Fe2PtCo (Pmmm) / r2SCAN+rVV10 / calculated electronic band gap 0.0 eV
ordered BiSbSe1.5Te1.5 (R3m) / r2SCAN / calculated electronic band gap 0.3 eV
ScGaO3 (P6_3/mmc) / r2SCANh / calculated electronic band gap 4.4 eV
elemental silicon-I / GW (G₀W₀@PBE) (remark: doubtful: the step to a band edge, which was taken from another method's bands, may not hold here) / calculated electronic band gap 1.1 eV [measured: band gap = 1.12 eV (diamond cubic, 300 K, absorptance spectroscopy with Tauc analysis)]
selenium(IV) fluoride (SeF4) (P2_12_12_1) / PBE+D3(BJ) / calculated electronic band gap 4.1 eV
SrTi2SnO6 (P4/mmm) / HSE06 / calculated electronic band gap 2.5 eV
ordered Sn0.5Ge0.5O2 (Cmmm) / HSE03 / calculated electronic band gap 2.6 eV
W2MoVS8 (Pmm2), biaxially strained by +1.5% in the (010) plane, cell otherwise fixed / GFN1-xTB (tight binding) / calculated electronic band gap 0.0 eV
ordered Cd0.5Zn0.5SiO3 (R3) / HSE06@PBE / calculated electronic band gap 4.7 eV
Li2VNbO6 (R3) / PBEsol0 / calculated electronic band gap 4.7 eV
SnCdS2 (R-3m) / LDA (remark: doubtful: the gap is so narrow that the bands may be crossed or inverted) / calculated electronic band gap 0.0 eV
GeSi2N4 (Pm), -1% biaxial strain in the (001) plane / vdW-DF-cx / calculated electronic band gap 3.5 eV
cubic GeTe (Fm-3m) / PBE0 (remark: doubtful) / calculated electronic band gap 1.0 eV [measured: GeTe (R3m): optical gap = 0.5 eV]
Hf2TiSe3Te3, 2D slab / PBE / calculated electronic band gap 0.0 eV
ZrMoN2 (P3m1), +1.12% shear deformation between [0001] and [1-100] / r2SCAN / calculated electronic band gap 0.0 eV
MgCd2PAs (P3m1), under uniaxial strain of +2.4% in the [11-20] direction / WC / calculated electronic band gap 0.0 eV